First-principles data

Task: estimate the r2SCAN+rVV10 result for CaBi2O6 in No. 162.
Answer: volume per atom 14.5 Å3/atom

Task: estimate the VASP (PBEsol with hybrid band edges) result for MoS2:P (15% WS2, [P] = 10^17.85 cm⁻³, growth temperature 650 °C, anion share 0.62) (remark: in holes, at the solubility limit).
Answer: common logarithm of the doping limit per cubic centimetre 15.85

Task: estimate the r2SCAN+rVV10 result for RhTeCl in C2/m.
Answer: E_f -0.71 eV atom⁻¹

Q: What does r2SCAN give for CuScSe2 in P3m1?
A: The E_f is -1.28 eV atom⁻¹.

Task: estimate the r2SCAN result for LiAlO2 in I41/amd.
Answer: E_f -2.94 eV atom⁻¹
In experiments on LiAlO2 (P41212), the formation enthalpy is -1190 kJ/mol (298 K, Kubaschewski's thermochemical tables).

Task: estimate the r2SCAN+rVV10 result for Ta6Bi (001) in No. 129.
Answer: surface energy γ 0.33 J/m²

Task: estimate the VASP (PBEsol) result for CuGaSe2 grown in a hydrogen ambient (10^0 bar, 950 °C, anion share 0.9, Cu share 1) with Zn at a doping level of 10^20.7 cm⁻³ and given a post-growth anneal at 400 °C.
Answer: acceptor level above the valence band maximum 0.0408 eV, log10 of the solubility limit in cm⁻³ 21.41 and μ − μ_sat -0.193 eV

Q: What does r2SCAN+rVV10 give for CsCeO2F in No. 123?
A: The E_f is -3.29 eV atom⁻¹.